Simulation summary

| formula | symmetry | theory | volume [Å³ per atom] | observed |
|---|---|---|---|---|
| chromium diselenide (CrSe<sub>2</sub>) | Cmcm, #63 | LDA | 18 | - |
| TiSi<sub>3</sub>C<sub>4</sub> | R3m, #160 | GFN1-xTB (tight binding) | 11 | - |
| In<sub>2</sub>GaAl<sub>2</sub>Sb<sub>5</sub> | R3m, #160 | HISS | 31 | - |
| zinc blende gallium nitride | F-43m, #216 | LDA | 12 | GaN (P63mc): volume = 11.52 Å³/atom (diffraction) |